half-Heusler ZrIrAs [F-43m] / DFT (LDA) / calculated band gap: 0.29 eV
RhIn2 [P4/mmm, tetragonal] / BEEF-vdW (remark: without LO-TO splitting) / top optical phonon: 191 cm-1
Cu2Br3Cl [Pm, monoclinic] / r²SCAN+D3(BJ) (remark: doubtful) / bulk modulus: 20 GPa
TaSe2 [R-3m], -1.5% uniaxial strain along [11-20] / rVV10 (remark: without LO-TO splitting) / top optical phonon: 254 cm-1
NiSi [Imma, orthorhombic], with the lattice vectors of NiAl / GAM (remark: doubtful: it relaxed to a cell whose proportions differ from the given one's by over 8%) / density of states within about 0.2 eV of the Fermi level: 0.508 states/eV per atom / mean Fermi velocity: 4.588 10⁵ m/s
Na2BaSnBr6 [R3, rhombohedral] / r²SCAN+SOC / calculated smallest direct gap: 3.694 eV
Cs3RbPd2Te2Se2 [P1] / DFT (r2SCAN) / density: 5.243 g/cm³ / mean distance to the nearest neighbour: 2.997 Å / lattice constant a: 7.056 Å / lattice constant b: 7.121 Å / lattice constant c: 7.931 Å / mean distance from Te to its 2 nearest neighbours: 2.658 Å
In2Al2NAs3 [P3m1, trigonal] / DFT (r2SCAN) / energy of formation: -0.30 eV/atom
CaS [P63/mmc], +1% uniaxial strain along [11-20] / DFT (PBEsol) / volume: 22.8 Å³/atom; vs experiment: unstrained CaS (Fm-3m): volume = 23.03 Å³/atom (diffraction)
KInSTe [Cc, monoclinic] / BEEF-vdW / calculated band gap: 1.56 eV
gamma-nitrogen (N), 1 GPa / PBEsol+D3(BJ) / volume: 17.0 Å³/atom
SrPdH4 [Immm], +3% shear strain between [001] and [100] / DFT (PBEsol) / static permittivity: 12.5
Cu3PSe4 [I-42m, tetragonal] / SevenNet-0 (machine-learned potential) / bulk modulus: 63 GPa
Al2PAs [P3m1, trigonal] / DFT (r2SCAN) (remark: without LO-TO splitting) / top optical phonon: 418 cm-1
Ta2O5 [C2/m, monoclinic], -2% biaxial strain parallel to (100) / AM05 / volume: 17.5 Å³/atom; vs experiment: unstrained Ta2O5 (Pmmm): volume = 12.73 Å³/atom (diffraction)
La3YO [Pm-3m, cubic], 1.5 GPa / hybrid DFT (HSE06) / calculated band gap: 0.00 eV
KMg4SbBi2 [P4/mmm], +0.8% uniaxial strain along [001] / DFT (r2SCAN) / lowest optical phonon at the zone centre (negative if imaginary): 42.55 cm⁻¹
AgZn2InSe4 [I-42m] / DFT (PBEsol) / bulk modulus: 59 GPa
WMoIrNi [Pmmm, orthorhombic] / SevenNet-l3i5 (machine-learned potential) / bulk modulus: 310 GPa
RhPdCuAl [F-43m, cubic] / WC / calculated band gap: 0.00 eV
Co4Rh [I4/m, tetragonal], -1% biaxial strain parallel to (001) / DFT (PBEsol) / net moment: 1.49 μB/atom
CuBC4N4 [P-43m, cubic] / EV93 / calculated smallest direct gap: 3.355 eV
VPd7 [I4/mmm], -1% uniaxial strain along [110] / hybrid DFT (HSE06) / lowest optical phonon at the zone centre (negative if imaginary): 80.20 cm⁻¹
TiAuGa [F-43m, cubic] / DFT (PBEsol) / lowest optical phonon at the zone centre (negative if imaginary): 182.1 cm⁻¹ / birefringence (extraordinary less ordinary index): 0.000
NbRuIrCu [Pmmm] / DFT (r2SCAN) / phonon-limited resistivity at 300 K: 25.9 μΩ cm
Y2Mn3RuSi4 [C222, orthorhombic] / r²SCAN+rVV10 / volume: 16.0 Å³/atom
Hf2ZrTiO8 [Cmm2, orthorhombic], (001) biaxial strain, ε∥ = +2.4%, ε⊥ = 0 / r²SCAN+rVV10 / energy relative to the unstrained cell: 19.54 meV/atom / mean in-plane stress, positive in tension: 10.21 GPa
δ-Sb2Te / BEEF-vdW / calculated band gap: 0.00 eV
Mn2FePb [P4/mmm, tetragonal] / BEEF-vdW (remark: without LO-TO splitting) / top optical phonon: 236 cm-1
Pt3Al [Pm-3m], -1.6% biaxial strain in the (110) plane / DFT (LDA) / density of states within about 0.2 eV of the Fermi level: 0.630 states/eV per atom / mean Fermi velocity: 4.022 10⁵ m/s / energy relative to the unstrained cell: 10.63 meV/atom / mean in-plane stress, positive in tension: -7.746 GPa
In3PAs2 [Imm2, orthorhombic] / DFT (r2SCAN) / calculated smallest direct gap: 0.370 eV; vs experiment: In3PAs2 (alloy, F-43m): band gap = 0.7 eV (0 K, transmission edge and photoluminescence)
CaRhSn3 [I4mm, tetragonal] / PET-OMAD-S (machine-learned potential) (remark: without LO-TO splitting) / top optical phonon: 231 cm-1